r²SCAN+D3(BJ) gives MgAg2TiS4 (I-42m, #121) a directionally averaged hole effective mass (harmonic mean) of 2.049 m_0.
PET-OMAD-S+D3(BJ) (machine-learned potential) gives Ba3Mg2As4 (C2/m, #12) a heat of formation of -1.0 eV per atom.
Hartree-Fock predicts that SrGaAlTe4 (P4/nbm, #125) (remark: without LO-TO splitting) has a highest optical phonon frequency at Γ of 365 1/cm.
DFT-r2SCAN predicts that Hf2TaN (Cmmm, #65) has a DOS near EF (about ±0.2 eV) of 0.396 states/eV per atom, a direction-averaged Drude plasma frequency of 4.107 eV and a direction-averaged resistivity scaling figure of merit (ρ0λ) of 16.05 10⁻¹⁶ Ω m².
DFT-HSE06 gives In3SbSe2 (I4/mmm, #139) a bulk modulus of 54 GPa.
DFT-PBEsol predicts that t-LaVO4 has a lattice thermal conductivity (κxx + κyy + κzz)/3 at 300 K of 7.698 W/m·K, a phonon thermal conductivity perpendicular to the c-axis at 300 K of 6.817 W/m·K, a lattice thermal conductivity κL along c at 300 K of 9.460 W/m·K and an isotropic average of the lattice thermal conductivity tensor at 300 K in the absence of isotopic disorder of 7.704 W/m·K.
DFT-HSE06 gives ordered Mg0.75Cd0.25O (Imm2, #44) (on the lattice of Mg3ZnO4) a calculated lowest direct bandgap of 3.948 eV.
MACE-MPA-0 (machine-learned potential) gives Bi2Te2O7 (C2/m, #12) a cell volume per atom of 18 Å3/atom.
DFT-PBEsol gives Sb2Ga3BP6 (Pmm2, #25) a cell volume per atom of 20 Å3/atom.
DFT-PBEsol predicts that ordered Hf0.5Ti0.5Si2C3 (Cm, #8) has a cell volume per atom of 12 Å3/atom.
PBEsol+SOC gives Au2MnGeS4 (I-4, #82) a net spin moment of 0.0 μB per atom.
DFT-HSE06 predicts that Ir5Pt (Cmmm, #65) (+2% biaxial strain in the (001) plane, other dimensions held) (remark: without LO-TO splitting) has a highest optical phonon frequency at Γ of 190 1/cm.
r²SCAN+D3(BJ)-ATM gives SrCd3In6O12Te (R3m, #160) (remark: doubtful: it includes the strain energy of another functional's geometry) a Sr4In6O12Te–Cd4In6O12Te mixing energy (I-43m endmembers as reference) of 1.478 meV/atom.
vdW-DF-cx gives Ca2ScTaO6 (P4/mmm, #123) (remark: doubtful: it includes the strain energy of another functional's geometry) a heat of formation of -3.4 eV per atom.
DFT-r2SCAN gives HfMoGe (Pnma, #62) (+0.5% biaxial strain in the (010) plane) a minimum optical phonon frequency ω_min at the Γ point (imaginary modes negative) of 83.88 1/cm.
rMS-RPBEl predicts that CsK2BiF6 (R3) (remark: doubtful) has a directionally averaged hole effective mass (harmonic mean) of 5.048 m_0.
DFT-PBEsol predicts that WPt2 (I4/mmm, #139) has a cell volume per atom of 15 Å3/atom.
DFT-PBEsol predicts that TaMnRu2 (P4/mmm) has a vL (polycrystal) of 5.694 km s⁻¹, a S-wave velocity of the polycrystalline material of 3.059 km s⁻¹ and a Debye characteristic temperature from elastic data of 419.3 K.
vdW-DF3-opt1 gives TiSiO4 (Cmmm, #65) (at 20 GPa) a cell volume per atom of 9 Å3/atom.
PET-OMat-S (machine-learned potential) predicts that MgCa2F6 (P-31m) (+3% uniaxial strain along [0001]) has a cell volume per atom of 14 Å3/atom.
DFT-PBEsol gives Al2CN2O2 (P63/mmc) (remark: without LO-TO splitting) a highest optical phonon frequency at Γ of 2292 1/cm.
DFT-PBEsol gives TaAl2 (P6222, #180) (at 10 GPa) (remark: without LO-TO splitting) a highest optical phonon frequency at Γ of 382 1/cm.
DFT-PBEsol predicts that ZrTaGa4Al6 (I-42m) has a cell volume per atom of 17 Å3/atom.
HSE12s predicts that MgCuAs (P63/mmc, #194) (remark: doubtful) has a calculated band gap of 0.2 eV.
DFT-HSE06 predicts that Sr2ZnO3 (Pnma) (-1% biaxial strain in the (100) plane) has a calculated lowest direct bandgap of 4.382 eV.
In the lab, V3Au (Pm-3m) shows a volume of 15.57 Å³/atom (diffraction). r²SCAN+SOC predicts that A15 V3Au has a cell volume per atom of 14 Å3/atom.
DFT-HSE06 gives NbVRe2 (Fm-3m) an elastic stiffness constant C44 of 129.5 GPa, a Poisson's ratio (Voigt–Reuss–Hill average) of 0.279, a vL (polycrystal) of 5.925 km s⁻¹, a S-wave velocity of the polycrystalline material of 3.280 km s⁻¹ and a Debye characteristic temperature from elastic data of 442.4 K.
GAM predicts that PdNiSi (P42/mmc) (remark: without LO-TO splitting) has a highest optical phonon frequency at Γ of 410 1/cm.
rVV10 predicts that ordered W0.75Mo0.25SO (Pm, #6) (-2% uniaxial strain along [100]) has a strain-induced change in total energy of 5.705 meV/atom and a σ_uniaxial (tensile > 0) of -6.097 GPa.
PBEsol on HSE06 bands with spin–orbit coupling gives WSTe (R3m) (-1% biaxial strain in the (0001) plane) an orientation-averaged electron mobility at 300 K of 355.9 cm²/Vs, a mean electron mobility in the plane of strain at 300 K of 380.5 cm²/Vs, a 300 K electron mobility, perpendicular to the plane of strain of 306.9 cm²/Vs, an orientation-averaged mobility of holes at 300 K of 148.5 cm²/Vs, an average hole drift mobility in the plane of strain at 300 K of 177.6 cm²/Vs and a hole mobility μ⊥ at 300 K (perpendicular to the strain plane) of 90.23 cm²/Vs.
AM05 gives TiPtPd2 (Cmcm, #63) (remark: doubtful: it includes the strain energy of another functional's geometry) a heat of formation of -0.7 eV per atom.
Experimentally, TaGe2 (P6222) at ambient pressure has a volume of 15.79 Å³/atom (diffraction). PET-OMAD-S (machine-learned potential) predicts that C40 TaGe2 (at 20 GPa) has a cell volume per atom of 14 Å3/atom.